First-principles data

Q: What does HSE06+D3 give for InS [R-3m]?
A: The V/N is 27.1 Å^3/atom.
When InS (Pnnm) is measured, the volume is 23.29 Å³/atom (diffraction).

Q: What does r2SCAN give for rock-salt gallium nitride (under biaxial strain of -2% in the (111) plane)?
A: The V/N is 9.1 Å^3/atom.
As measured, unstrained GaN (P63mc) has a volume of 11.52 Å³/atom (diffraction).

Q: What does HSE06+D3(BJ) give for Al<sub>3</sub>Ga<sub>3</sub>TeSe<sub>2</sub>S<sub>3</sub> [P31m, #157]?
A: The V/N is 23.2 Å^3/atom.

Task: estimate the GFN1-xTB (tight binding) result for ordered Sn<sub>0.25</sub>Si<sub>0.75</sub> [P3m1, #156] (under biaxial strain of +0.75% in the (0001) plane).
Answer: V/N 24.4 Å^3/atom

Task: estimate the r2SCAN result for Sn<sub>2</sub>BaCs<sub>2</sub>Te<sub>4</sub> [C2/m, #12].
Answer: V/N 43.1 Å^3/atom

Task: estimate the r2SCAN result for Al<sub>8</sub>CuRhW<sub>2</sub> [P312, #149].
Answer: V/N 14.7 Å^3/atom

Task: estimate the HSE06 result for Hg<sub>3</sub>MgSTe<sub>3</sub> [Amm2, #38].
Answer: V/N 32.4 Å^3/atom

Q: What does vdW-DF3-opt1 give for ReSeTe [Pm, #6]?
A: The V/N is 23.1 Å^3/atom.